Calculations on Ti2RuNiBi2 [I-42d] with HSE06 yield a formation energy of -0.44 eV per atom.
With MS-PBEl, we obtain for LaY3O6 [Cm, monoclinic] (remark: doubtful) a m_e* of 1.08 m_0.
With optPBE-vdW, we obtain for Ru incorporated on the Fe sublattice in Ta3FeS6 [P6_322, hexagonal] (1 in every 4 substituted) a D(E) averaged from about 0.4 eV below to about 0.4 eV above E_F of 0.336 states/eV per atom, a spin polarization P close to the Fermi level of 0.06 %, a total magnetic moment per cell of 1.532 μB and a largest local spin magnetic moment μ_spin of 0.397 μB.
With r2SCAN, we obtain for Sr3Ca3Ga4P8 [C2] a m_e* of 0.43 m_0.
Calculations on TiAg2 [P6/mmm] with PBEsol yield a Debye temperature from elastic wave velocities of 290.2 K.
With HSE06, we obtain for Cl incorporated on the O sublattice (site 3 of 4) in Ba2VO4 [P2_1/c, monoclinic] (1 in every 16 substituted) a calculated E_gap (HOMO-LUMO) of 2.521 eV, a total magnetic moment per cell of 5 μB and a largest local spin magnetic moment μ_spin of 1.381 μB.
With MACE-MPA-0 (machine-learned potential), we obtain for RhNi4Al5 [P4/mmm, tetragonal] a volume per atom of 12.3 Å³ per atom.
With r2SCAN+D3(BJ), we obtain for La substituting for Sr in Na2SrO2 [P-3m1] (1 in 6) a substitution energy E_sub of 0.44 eV.
Calculations on La4GaSn3 [Pmm2, orthorhombic] with r2SCAN+SOC yield a D(E) averaged from about 0.4 eV below to about 0.4 eV above E_F of 0.776 states/eV per atom.
With MACE-MPA-0 (machine-learned potential), we obtain for a neutral Al-on-Sc antisite in ScZnGaAl [Pmmm, orthorhombic] (32 atoms per supercell, pure elements as reference) an E_form of 2.43 eV.
With HSE12, we obtain for the (001) LaBiO4 surface [C2/c, monoclinic] (d_slab = 6.2 Å) an electron affinity χ of 4.00 eV.
Calculations on P incorporated on the As sublattice in Cu3AsS2Se2 [Fmm2, orthorhombic] (1 in every 4 substituted) with SG4 yield a D(E) averaged from about 0.4 eV below to about 0.4 eV above E_F of 0.286 states/eV per atom.
With MS-B86bl, we obtain for Hf2As [P4/nmm, tetragonal] a real part of the complex refractive index at 589 nm of 3.362, a real part of the complex refractive index at 193 nm of 1.891 and an imaginary part of the refractive index at 193 nm of 2.503.
Calculations on the (010) UReB4 surface [Cmmm, orthorhombic] (d_slab = 9.3 Å) with r2SCAN+SOC yield a D(E) averaged from about 0.2 eV below to about 0.2 eV above E_F of 0.746 states/eV per atom.
With PBEsol, we obtain for Sb substituting for Ge in Ta6AlGe [Pm-3] (1 in 4) a substitution energy E_sub of 0.22 eV.
Calculations on the (11-20) Hf4AuGaN2 surface [P-6m2, hexagonal] (d_slab = 8.0 Å) with HSE06 yield a calculated band gap E_g of 0.00 eV.
Calculations on TaPt [Pmma, orthorhombic] with r2SCAN yield an a-axis lattice constant of 4.648 Å, a cell length b of 2.783 Å, a lattice constant c of 5.005 Å, a density of 19.29 g/cm^3, a mean distance to the closest neighbouring atom of 2.783 Å and a smallest interatomic separation of 2.783 Å.
With TASK, we obtain for the (11-20) MgAlB4 surface [P6/mmm, hexagonal] (d_slab = 4.5 Å) a D(E) averaged from about 0.2 eV below to about 0.2 eV above E_F of 0.222 states/eV per atom.
With PBEsol, we obtain for MnCu4In [P6_3mc, hexagonal] a D(E) averaged from about 0.4 eV below to about 0.4 eV above E_F of 0.370 states/eV per atom, a spin polarization P close to the Fermi level of -6.17 % and a largest local spin magnetic moment μ_spin of 3.948 μB. When MnCu4In (P63mc) is measured, the ordered moment is 4.5 μB (for Mn, at 22 K, by neutron diffraction).
With PBEsol, we obtain for Pt incorporated on the Ir sublattice (14-fold site) in Mg2Ir5ZnB2 [P4/mbm, tetragonal] (1 in every 20 substituted) a D(E) averaged from about 0.4 eV below to about 0.4 eV above E_F of 0.359 states/eV per atom.
Calculations on the (001) FePd3Au surface [C2/c, monoclinic] (d_slab = 9.0 Å) with PBEsol yield a calculated band gap E_g of 0.00 eV.
With MEAM (force field), we obtain for the (11-20) Co5Pd3 surface [R3m, rhombohedral] (d_slab = 3.9 Å) a surface energy per unit area of 1.98 J/m^2.
Calculations on S incorporated on the O sublattice in Sr2Ti2AsSbOF2 [I4mm, tetragonal] (1 in every 4 substituted) with HSE06 (remark: doubtful: the cell isn't fully relaxed) yield a D(E) averaged from about 0.4 eV below to about 0.4 eV above E_F of 0.107 states/eV per atom.
Calculations on the (110) surface of Rh5Ni [P4/mmm] (7.5 Å film) with r2SCAN yield a mean distance to the closest neighbouring atom of 2.562 Å, a vertical distance between the film's topmost and bottommost nuclei of 5.590 Å and a smallest interatomic separation of 2.473 Å.